DFT results

Formula; Symmetry; Case; Theory; Remark; Result; experiment
InSbSTe2; -; sheet, on the lattice of BiSbSTe2; DFT (PBEsol); doubtful; electron affinity χ 5.29 eV; -
Cu2InGaO4; No. 187; -; r2SCAN+D4; -; minimum optical phonon frequency ω_min at the Γ point (imaginary modes negative) 27.24 cm⁻¹; -
Sr2CaMoO6; No. 225; -; DFT (PBE); -; calculated energy gap 2.15 eV; Sr2CaMoO6 (P21/c): optical gap = 2.7 eV (at room temperature, from the onset of optical absorption)
Ba2NF; No. 164; (0001) in-plane biaxial strain of +4.5%; DFT (PBE); -; atomic volume 24.9 Å³ per atom; -
CrMnP2S6; No. 5; (001) in-plane biaxial strain of +1.5%; rev-vdW-DF2; -; net magnetization 0.70 μ_B/atom; -
Na6SiWO8; P2; -; r2SCAN meta-GGA; doubtful: it includes the strain energy of another functional's geometry; enthalpy of formation -2.21 eV per atom; -
BaLiTeF; P4/nmm; -0.8% biaxial strain in the (110) plane; DFT (PBEsol); -; calculated energy gap 2.52 eV; -
TiTaSiGe; No. 25; -; DFT (PBEsol); -; atomic volume 15.5 Å³ per atom; -
HfSiO4; Cmmm; -; r2SCAN meta-GGA; -; hole conductivity effective mass (directional harmonic mean) 1.731 m_e; -
CoAgRu2; No. 191; -; MACE-MPA-0 (machine-learned potential); -; "c44 32.90 GPa; ν_VRH 0.338; longitudinal wave velocity of the polycrystalline aggregate 4.653 km/s; aggregate shear-wave velocity VS 2.303 km/s; Debye characteristic temperature from elastic data 299.1 K"; -
Na2MgC2O6; No. 148; -; DFT (PBE); -; "a-axis lattice constant 4.993 angstrom; cell parameter along the c axis 16.61 angstrom; mass density 2.644 g/cm3; mean nearest-neighbor separation 1.564 angstrom; min. Na–1NN distance 2.350 angstrom; distance from sodium to the furthest atom in its first coordination sphere 2.350 angstrom"; a = 4.946, c = 16.422 Å (diffraction), density = 2.729 g/cm³ (288 K)
α-CuInSe2; -; -; HSEsol; -; calculated lowest direct band-gap energy E_dir 0.523 eV; band gap = 1.0 eV (chalcopyrite, direct)
Lu3CuS3Te2; No. 189; -; DFT (PBE); -; "mass density 4.762 g/cm3; mean nearest-neighbor separation 2.483 angstrom; a-axis lattice constant 9.380 angstrom; cell parameter along the c axis 4.301 angstrom; Lu-site bond length averaged over the 2 nearest neighbours 2.517 angstrom"; -
Co2NiPAs2; No. 36; -; DFT (PBE); -; "a-axis lattice constant 10.33 angstrom; lattice parameter b 6.023 angstrom; cell parameter along the c axis 5.128 angstrom"; -
ScAlNb2O8; No. 21; -; HSE06 hybrid DFT; -; calculated lowest direct band-gap energy E_dir 3.209 eV; -
β-quartz SiO2; -; (10-10) in-plane biaxial strain of +1.5%; Vashishta (force field); -; atomic volume 13.6 Å³ per atom; unstrained SiO2 (P6222): volume = 13.23 Å³/atom (diffraction)
zinc-blende GaN; -; -; PET-OMAD-S (machine-learned potential); -; "Voigt–Reuss–Hill shear modulus 100.1 GPa; Young's modulus E in the Hill approximation 253.3 GPa; c11 260.9 GPa; c12 138.9 GPa; c44 139.5 GPa; ν_VRH 0.265"; "C11 = 285 GPa (4.7 K, picosecond acoustics); GaN (F-43m): Young's modulus = 293 GPa (film, Berkovich nanoindentation), C12 = 149 GPa (film, 515 nm, 295 K, surface Brillouin scattering), C44 = 157.7 GPa (film, 515 nm, 295 K, surface Brillouin scattering); GaN (P63mc): shear modulus = 118 GPa; GaN (wurtzite, P63mc): Poisson's ratio = 0.23"
Ti2Ni2GeSi; P21/m; -0.5% biaxial strain in the (010) plane; DFT (PBEsol); -; "energy difference ΔE with respect to the unstrained lattice 0.626 meV atom⁻¹; mean in-plane stress σ∥ (positive = tensile) -1.446 GPa"; -
PtCoB2; No. 119; (001) in-plane biaxial strain of +0.5%; CHGNet 0.3.0 (machine-learned potential); -; atomic volume 9.5 Å³ per atom; -
WMo2N3; No. 12; C2/m configuration, 50% heteroatomic pairs; DFT (PBE); -; average DOS within approximately ±0.4 eV of the Fermi level 0.470 states/eV per atom; -
LuNi4P2; P42/mnm; -; DFT (PBEsol); -; atomic volume 12.2 Å³ per atom; -
CrBr2; No. 2; (001) in-plane biaxial strain of -1%; PBE+D3(BJ); doubtful: the k-points may have missed a band edge, or a crossing of bands; calculated energy gap 0.38 eV; -
fluorite-type CoSi2; -; (110) in-plane biaxial strain of -0.75%; revPBE; -; "average DOS within approximately ±0.2 eV of the Fermi level 0.356 states/eV per atom; Fermi velocity averaged over the Fermi surface 7.219 10⁵ m/s; energy difference ΔE with respect to the unstrained lattice 1.450 meV atom⁻¹; mean in-plane stress σ∥ (positive = tensile) -2.330 GPa"; -
Ni6PbSb; No. 123; -; MACE-MPA-0 (machine-learned potential); -; minimum optical phonon frequency ω_min at the Γ point (imaginary modes negative) 83.81 cm⁻¹; -
β-Si3N4; -; +2.25% shear, axes [0001] and [11-20]; HSE06@PBE; -; calculated energy gap 5.72 eV; unstrained Si3N4 (amorphous): band gap = 5.0 eV (approximate value)
PbMgSSe; No. 156; -; DFT (PBE); -; enthalpy of formation -0.86 eV per atom; -
SmNi9Pb2; No. 141; -; DFT (PBE); -; enthalpy of formation 0.03 eV per atom; -
NaBiS2; No. 141; -; DFT (PBEsol); -; calculated energy gap 0.77 eV; NaBiS2 (alloy, Fm-3m): band gap = 1.4 eV (nanostructure, optical absorption)
Ge5C3; No. 156; -; PET-OMat-S (machine-learned potential); -; "c11 222.4 GPa; c12 69.15 GPa; c13 12.76 GPa; c33 81.81 GPa; c44 -10.94 GPa"; -
ReW3Se6Te2; -; 2D sheet; r2SCAN meta-GGA; -; average DOS within approximately ±0.2 eV of the Fermi level 0.187 states/eV per atom; -
MgMo4Al; No. 12; -; PET-OMat-S (machine-learned potential); -; enthalpy of formation 0.07 eV per atom; -
CuAu-type In0.5Ga0.5As; -; -; HSE06 hybrid DFT; -; calculated lowest direct band-gap energy E_dir 0.448 eV; In0.5Ga0.5As (alloy, F-43m): band gap = 0.72 eV (polycrystal, 300 K, direct, n = 5e16 to 2.5e18 cm-3, photoconductivity)